Task: estimate the r²SCAN+rVV10 result for tetragonal Sr6Sb3O2 [I4/mmm, no. 139].
Answer: incompressibility 45 GPa

Q: What does DFT-LDA give for tetragonal Nb3S2 [I4/mmm, no. 139]?
A: The shear modulus is 81 GPa and the E is 198 GPa.

Q: What does r2SCAN meta-GGA give for BaSn3S4 [Pm]?
A: The atomic volume is 27.1 Å³/atom.

Task: estimate the r2SCAN meta-GGA result for the (001) surface of tetragonal Nd5Ir2Pb [I4/mcm, no. 140].
Answer: vacuum work function 3.77 eV

Task: estimate the r²SCAN+U+rVV10 result for monoclinic NiWO4 (nickel tungsten oxide) [P2/c, no. 13].
Answer: incompressibility 181 GPa
As measured, NiWO4 (P2/c) has a bulk modulus of 137 GPa (monoclinic wolframite, powder, high-pressure synchrotron XRD).

Task: estimate the r²SCAN+U result for perovskite ytterbium manganite.
Answer: E_f -2.82 eV atom⁻¹

Task: estimate the r2SCAN meta-GGA result for orthorhombic TaNi9Sb2 [Pmmn, no. 59].
Answer: average surface energy of the equilibrium crystal shape 1.68 J/m^2, surface area fraction of the dominant form on the equilibrium crystal shape 17 %, flatness of the crystal's equilibrium form 1, elongation of the equilibrium crystal shape 1.1, sphericity Ψ of the equilibrium particle shape 0.94 and formation energy at a particle size of 5 nm 0.014 eV atom⁻¹

Task: estimate the r²SCANh result for triclinic Ga24Al7BN32 [P1, no. 1].
Answer: net spin moment 0.00 μB per atom

Task: estimate the r2SCAN meta-GGA result for the (331) surface of pyrochlore Bi2Os2O7.
Answer: E_surf 0.87 J/m^2

Task: estimate the r²SCAN, against HSE06's band edges result for Ba on Y's site in Y6MoO12 [R-3].
Answer: acceptor transition level relative to the valence band maximum 1.25 eV

Q: What does r2SCAN meta-GGA give for monoclinic BiCd2AlO6 [P21/c, no. 14]?
A: The mass density is 8.02 g/cm3, the decomposition energy ΔEd (compound minus competing phases) is 40 meV/atom and the E_coh per atom is 4.14 eV atom⁻¹.

Task: estimate the r2SCAN meta-GGA result for Pd6CuSn2 [P42/mnm].
Answer: shear modulus 41 GPa and E 113 GPa

Task: estimate the HSE06 hybrid DFT result for tetragonal CuBe2GaTe4 [I-4, no. 82].
Answer: calculated smallest valence-to-conduction band separation at the same k-point 1.84 eV and calculated fundamental gap including spin–orbit effects 1.35 eV

Q: What does r²SCAN+rVV10 give for La4SnTe3 [Pm-3m]?
A: The mass density is 6.42 g/cm3, the decomposition energy ΔEd (compound minus competing phases) is 6 meV/atom, the E_coh per atom is 5.15 eV atom⁻¹ and the DOS at the Fermi level is 0.47 per eV per atom.

Task: estimate the r2SCAN meta-GGA result for the (01-18) surface of rhombohedral Tb4CuS3 [R-3m, no. 166].
Answer: vacuum work function 2.77 eV

Task: estimate the HSE06 hybrid DFT result for monoclinic Na2CrF4 [P21/c, no. 14].
Answer: atomic volume 13.0 Å³/atom
In experiments on it, the volume is 12.92 Å³/atom (diffraction).

Task: estimate the r²SCAN (on a learned potential's structures, which DFT didn't relax again where its forces were small, with any size correction from that potential's own relaxations) result for rock-salt SrO [Fm-3m].
Answer: activation barrier for interstitial hydrogen migration in three dimensions 0.798 eV

Task: estimate the r2SCAN meta-GGA result for CrNi27Si26 [Pm-3m] (no spin).
Answer: mass density 6.64 g/cm3, E_coh per atom 4.89 eV atom⁻¹ and DOS at the Fermi level 0.425 per eV per atom

Q: What does HSE06 hybrid DFT give for CuMg2AlSe4 [I-42m]?
A: The atomic volume is 24.1 Å³/atom.

Q: What does r²SCAN, against HSE06's band edges give for the Rh(Ga) defect in monoclinic gallium sesquioxide?
A: The depth of the donor charge transition level from the CBM is 2.38 eV and the deepest defect energy level (above the VBM or below the CBM, whichever is closer) is 1.80 eV.

Q: What does r2SCAN meta-GGA give for tetragonal CaPdIn5 [P4/mmm, no. 123]?
A: The mass density is 7.19 g/cm3, the decomposition energy ΔEd (compound minus competing phases) is 13 meV/atom, the E_coh per atom is 3.06 eV atom⁻¹ and the DOS at the Fermi level is 0.35 per eV per atom.

Task: estimate the the study of a defect (r²SCAN, against HSE06's band edges) result for vanadium on the yttrium site in monoclinic Y2Mo4O15 [P21/c, no. 14].
Answer: defect formation enthalpy at mid-gap EF under the growth conditions most favourable to the defect 1.68 eV

Task: estimate the r2SCAN meta-GGA result for rhombohedral LuScN2 [R-3m, no. 166].
Answer: E_f -2.08 eV atom⁻¹

Q: What does r2SCAN meta-GGA give for tetragonal Cu2Ag [I4/mmm, no. 139]?
A: The net spin moment is 0.00 μB per atom.

Q: What does HSEsol give for triclinic Mg8Cd7SnTe4Se12 [P1, no. 1]?
A: The E_f is -0.94 eV atom⁻¹.

Task: estimate the r2SCAN meta-GGA result for the (11-20) surface of hexagonal Zr5TiN6 [P63/mcm, no. 193].
Answer: vacuum work function 3.19 eV

Task: estimate the r2SCAN meta-GGA result for orthorhombic Pr4Pt3Te [Cmcm, no. 63] (remark: 4f moments left out).
Answer: net spin moment 0.00 μB per atom

Task: estimate the r2SCAN meta-GGA result for the As(i) defect in monoclinic NiPt3Si4 [P21/m, no. 11].
Answer: difference in total cell magnetic moment (with minus without one interstitial As atom) 0.00 Bohr magnetons

Task: estimate the HSE06 (on a learned potential's structures, which DFT didn't relax again where its forces were small, with any size correction from that potential's own relaxations, and in HSE06's lattice) result for rhombohedral Tm4N3Se [R-3m, no. 166] (ion: Cu, by: interstitial, directions: 1).
Answer: HSE06 diffusion barrier for interstitial copper along the most favourable path 1.149 eV

Task: estimate the r2SCAN meta-GGA result for NbRu2Zn [P4/mmm].
Answer: incompressibility 232 GPa

Q: What does r2SCAN meta-GGA give for cubic MnNi6Al [Fm-3m, no. 225]?
A: The shear modulus is 98 GPa and the E is 252 GPa.

Q: What does r²SCAN0 give for Ca3Sn2O7 [Cmc21]?
A: The atomic volume is 12.8 Å³/atom.